Computed values

r2SCAN+rVV10 gives the (010) surface of Ta2VC3 (C2/c) (13.9 Å film) a work function Φ of 4.21 eV. r2SCAN predicts that a neutral vacant oxygen site (Va<sub>O</sub>) (site 2 of 2) in GaAl<sub>3</sub>O<sub>6</sub> (R3, No. 146) (40-site supercell) has an average outward relaxation of the first-neighbor shell around the defect of -0.069 Å and a maximum atomic displacement in the host lattice of 0.516 Å. PBE+D3(BJ) predicts that an antimony atom occupying a molybdenum lattice site (Sb<sub>Mo</sub>) in WMoS<sub>4</sub> (P-6m2, No. 187) (doped with 11.1% antimony and biaxially strained by +2.25% in the (0001) plane) has a theoretical max. energy gap near E<sub>F</sub> of 0.533 eV and a theoretical gap between the highest occupied and lowest unoccupied levels of 0.000 eV. In experiments on undoped WMoS4 (alloy, P63/mmc), the band gap is 1.4 eV (photoluminescence at ambient conditions). PBEsol predicts that a (110)-oriented surface of RuFe<sub>2</sub>Ni (P4/mmm, No. 123) (film 8.4 angstroms in thickness) (remark: doubtful: the cells may differ in a second way, such as a distortion that only some of them made, so their differences needn't come from the stated change) has an average distance from each atom to its closest neighbor of 2.436 Å, a film thickness t from the outermost nuclear positions of 6.831 Å and a separation of the closest pair of atoms of 2.400 Å. optB88-vdW predicts that a (110)-oriented surface of CaC2-type lanthanum carbide (film 11.0 angstroms in thickness) (remark: doubtful: it includes the strain energy of another functional's geometry) has a surface energy σ of 0.86 J/m². PBE+D3(BJ) gives BiTaS<sub>4</sub> (P-6m2, No. 187) a density of states within about 0.4 eV of the Fermi energy of 0.639 states/eV per atom. PBE+D3(BJ) predicts that Hf3ZrSe8 (P-3m1) has a lattice parameter a of 3.722 Å and a c-axis lattice parameter of 24.27 Å. revPBE predicts that L12 AuCu<sub>3</sub> (remark: doubtful) has a mean Fermi velocity ⟨v<sub>F</sub>⟩ of 8.711 10⁵ m/s.